Simulation summary

According to r2SCAN meta-GGA, AgCrZrS4 (Imma) has a pressure derivative of the highest mode frequency of 5.8 cm-1/GPa, a Grüneisen constant of the highest-frequency vibration of 1.22, a smallest Gruneisen parameter of phonon modes at 50 cm-1 and above of -0.6 and an elastic bulk modulus of 79 GPa.
According to r2SCAN+rVV10, rhombohedral C (R-3m, rhombohedral) has a pressure derivative of the highest mode frequency of 4.2 cm-1/GPa, a Grüneisen constant of the highest-frequency vibration of 0.10, a smallest Gruneisen parameter of phonon modes at 50 cm-1 and above of -0.02 and an elastic bulk modulus of 37 GPa. When C (diamond, Fd-3m) is measured, the bulk modulus is 442 GPa.
According to r2SCAN+rVV10, tetragonal MgZnTe2 (P-4m2, tetragonal) has a pressure derivative of the highest mode frequency of 8.5 cm-1/GPa, a Grüneisen constant of the highest-frequency vibration of 1.36, a smallest Gruneisen parameter of phonon modes at 50 cm-1 and above of -2.1 and an elastic bulk modulus of 45 GPa.
At the r2SCAN+rVV10 level, Mg4Te3Se (P-4m2) shows a pressure derivative of the highest mode frequency of 6.9 cm-1/GPa, a Grüneisen constant of the highest-frequency vibration of 0.95, a smallest Gruneisen parameter of phonon modes at 50 cm-1 and above of -1.1 and an elastic bulk modulus of 41 GPa.
At the r2SCAN meta-GGA level, hexagonal ZrO shows a pressure derivative of the highest mode frequency of 4.8 cm-1/GPa, a Grüneisen constant of the highest-frequency vibration of 1.92, a smallest Gruneisen parameter of phonon modes at 50 cm-1 and above of 1.0 and an elastic bulk modulus of 210 GPa.
According to r2SCAN meta-GGA, orthorhombic BeGeN2 (Pna2_1, orthorhombic) has a pressure derivative of the highest mode frequency of 4.0 cm-1/GPa, a Grüneisen constant of the highest-frequency vibration of 1.00, a smallest Gruneisen parameter of phonon modes at 50 cm-1 and above of 0.04 and an elastic bulk modulus of 208 GPa.
According to r2SCAN meta-GGA, orthorhombic CrB4 (Pnnm, orthorhombic) has a pressure derivative of the highest mode frequency of 3.9 cm-1/GPa, a Grüneisen constant of the highest-frequency vibration of 1.14, a smallest Gruneisen parameter of phonon modes at 50 cm-1 and above of 0.47 and an elastic bulk modulus of 275 GPa. As measured, CrB4 (Pnnm) has a bulk modulus of 230 GPa (powder, high-pressure X-ray diffraction).
According to r2SCAN meta-GGA, monoclinic BaSe2O5 (P2_1/c, monoclinic) has a pressure derivative of the highest mode frequency of 5.3 cm-1/GPa, a Grüneisen constant of the highest-frequency vibration of 0.23, a smallest Gruneisen parameter of phonon modes at 50 cm-1 and above of -0.05 and an elastic bulk modulus of 38 GPa.